First-principles data

Task: estimate the PET-OMat-S (machine-learned potential) result for F3 In1 Li2 (Immm) (under 4.5 GPa).
Answer: volume 12 A^3/atom

Task: estimate the GFN1-xTB (tight binding) result for L12 Ni3Si (biaxially strained by +1.2% in the (111) plane).
Answer: volume 13 A^3/atom

Q: What does EAM (force field) give for Co1 Cu1 Fe2 (Pmmm)?
A: The volume is 12 A^3/atom.

Task: estimate the DFT-LDA result for Al1 B3 N4 (Pmm2).
Answer: volume 10 A^3/atom

Task: estimate the r2SCAN meta-GGA result for Zr4Al3C6 (P63/mmc).
Answer: volume 12 A^3/atom

Task: estimate the PET-OMat-S (machine-learned potential) result for C3 Ta2 Ti1 (P-3m1).
Answer: volume 11 A^3/atom

Q: What does SevenNet-l3i5 (machine-learned potential) give for O3 Sr1 Ti1 (P4mm)?
A: The volume is 12 A^3/atom.
When O3 Sr1 Ti1 (Pm-3m) is measured, the volume is 11.91 Å³/atom (diffraction).

Task: estimate the MACE-MPA-0 (machine-learned potential) result for Al2 Co1 Ru1 (I4/mmm) ([100] axis strained uniaxially by +2%).
Answer: volume 13 A^3/atom

Q: What does PET-OMat-S (machine-learned potential) give for Ba1 Cu3 Ga4 (P4/mmm)?
A: The volume is 19 A^3/atom.

Q: What does DFT (PBEsol) give for C5 Ta1 Ti4 (R-3m) ([0001] axis strained uniaxially by +3%)?
A: The volume is 10 A^3/atom.

Q: What does PBEsol+D3(BJ) give for C1 Ga4 (P-43m)?
A: The volume is 15 A^3/atom.

Task: estimate the PET-OMat-S (machine-learned potential) result for In1 Ni2 Sc1 (Fm-3m).
Answer: volume 15 A^3/atom

Q: What does GFN1-xTB (tight binding) give for Hf1 N6 Ti5 (C2/m) ([100] axis strained uniaxially by +1.6%)?
A: The volume is 9 A^3/atom.

Q: What does SCAN give for Rh (Fm-3m)?
A: The volume is 14 A^3/atom.
In the lab, Rh (Fm-3m) shows a volume of 13.75 Å³/atom (diffraction).

Task: estimate the rev-vdW-DF2 result for Mg1 O4 Sn2 Zn1 (P4mm).
Answer: volume 18 A^3/atom

Q: What does DFT-LDA give for As5 In6 P1 (P3m1)?
A: The volume is 27 A^3/atom.

Q: What does PET-MAD-S 1.6 (machine-learned potential) give for MgZn3Bi2S (P4/mmm)?
A: The volume is 25 A^3/atom.

Task: estimate the r2SCAN meta-GGA result for In2 N5 Sc2 Y1 (R3m).
Answer: volume 13 A^3/atom

Q: What does r2SCAN meta-GGA give for SnSi11 (C222) (-1.6% biaxial strain in the (001) plane)?
A: The volume is 16 A^3/atom.

Q: What does PBEsol+U give for CuReO4 (Fd-3m)?
A: The volume is 14 A^3/atom.

Q: What does PET-OMat-S (machine-learned potential) give for Fe1 Mn1 Pd6 (P4/mmm) (biaxially strained by +1.5% in the (001) plane)?
A: The volume is 15 A^3/atom.

Task: estimate the PET-OMat-S (machine-learned potential) result for Cu1 Ru1 Se1 Te1 (R3m).
Answer: volume 19 A^3/atom

Task: estimate the PET-MAD-S 1.6 (machine-learned potential) result for baddeleyite-type TiO2 (P2_1/c) (biaxially strained by +1% in the (100) plane) (remark: doubtful).
Answer: volume 10 A^3/atom
Experiment gives unstrained TiO2 (P21/c) a volume of 8.68 Å³/atom (diffraction).

Task: estimate the optB88-vdW result for CdI2-type MgI2 (P-3m1) (-0.8% biaxial strain in the (0001) plane).
Answer: volume 35 A^3/atom
Experimentally, unstrained MgI2 (P-3m1) has a volume of 34.18 Å³/atom (150 K, diffraction).